According to r²SCAN+D3(BJ), paratellurite (tellurium(IV) oxide) ((110)-plane biaxial strain: -3%) has a lowest optical phonon at the zone centre (negative if imaginary) of 61.04 cm⁻¹, a mean electronic relative permittivity of 5.434 and a long-wavelength refractive index (mean over directions) of 2.331. In the lab, unstrained TeO2 (P41212) shows a refractive index of 2.35. In the lab, unstrained TeO2 (alpha, tetragonal paratellurite, P41212) shows an electronic permittivity of 5.38 (single crystal, along c, 300 K, FT-IR reflectance).
At the DFT (PBEsol) level, ordered Ga0.5Al0.5As0.5Sb0.5 (P3m1, trigonal) (pressurized to 6 GPa) shows a lowest optical phonon at the zone centre (negative if imaginary) of 34.15 cm⁻¹, a mean lattice thermal conductivity at 300 K of 17.13 W/(m K), a lattice thermal conductivity across the c axis at 300 K of 18.64 W/(m K), a lattice thermal conductivity along the c axis at 300 K of 14.10 W/(m K) and a mean lattice thermal conductivity at 300 K with a single isotope of each element of 17.33 W/(m K).
At the DFT (LDA) level, cesium indium scandium sulfide (Cs2InScS4) (P-3m1, trigonal) shows a lowest optical phonon at the zone centre (negative if imaginary) of 47.69 cm⁻¹.
At the HSE06+D3 level, TiSe2Cl2 (P-1) shows a lowest optical phonon at the zone centre (negative if imaginary) of 68.60 cm⁻¹.
According to hybrid DFT (HSE06), InAl5As3Sb3 (P3m1, trigonal) ((11-20)-plane biaxial strain: -1%) has a lowest optical phonon at the zone centre (negative if imaginary) of 34.65 cm⁻¹.
At the DFT (PBEsol) level, CsLiSeO4 (F-43m) shows a lowest optical phonon at the zone centre (negative if imaginary) of -83.95 cm⁻¹, a mean electronic relative permittivity of 2.441, a long-wavelength refractive index (mean over directions) of 1.562 and a birefringence (extraordinary less ordinary index) of 0.000.
At the hybrid DFT (HSE06) level, vanadium niobium molybdenum phosphide (VNbMoP3) (R3, rhombohedral) ((0001)-plane biaxial strain: +0.8%) shows a lowest optical phonon at the zone centre (negative if imaginary) of 207.7 cm⁻¹.
According to PET-OMAD-S (machine-learned potential), intermetallic ZrZnAg (I4mm, tetragonal) has a lowest optical phonon at the zone centre (negative if imaginary) of 122.2 cm⁻¹.